{"formula": "orthorhombic Cd2 S2 Se1 Zn1", "sg": "#44", "xc": "MN12-SX", "calculated electronic band gap [eV]": 2.01}
{"formula": "rhombohedral Na2 O6 Se1 Si1", "sg": "#146", "case": "+2.25% equibiaxial strain in (11-20)", "xc": "r2SCAN+D4", "lowest optical phonon frequency at Γ (imaginary shown as negative) [cm-1]": 188.9, "one-third of the trace of the high-frequency dielectric tensor": 3.047, "isotropically averaged refractive index n(λ → ∞)": 1.746}
{"formula": "monoclinic Al2 Na2 S1 Se2 Te1", "sg": "#5", "xc": "PET-MAD-S 1.6 (machine-learned potential)", "lowest optical phonon frequency at Γ (imaginary shown as negative) [cm-1]": 54.85}
{"formula": "monoclinic Hg1 S2 Te2 Zn3", "sg": "#8", "xc": "AM05", "formation energy [eV per atom]": -0.39}
{"formula": "monoclinic Cd2 Hg2 S1 Se1 Te2", "sg": "#6", "xc": "MS2", "remark": "doubtful: it includes the strain energy of another functional's geometry", "excess enthalpy over a mechanical mixture of Pm CdHgSeTe and Pm CdHgSTe [meV per atom]": 5.948}
{"formula": "L12 VRh3", "measured": "volume 13.55 Å³/atom (diffraction)", "xc": "rev-vdW-DF2", "atomic volume [Å^3/atom]": 13.5}
{"formula": "NbV2Al", "sg": "I4/mmm", "xc": "r2SCAN", "calculated electronic band gap [eV]": 0.00}
{"formula": "cubic K3 Na1 Se4 Zr1", "sg": "#215", "case": "using the NaAg3ZrSe4 cell parameters", "xc": "WC", "calculated smallest direct gap [eV]": 1.574}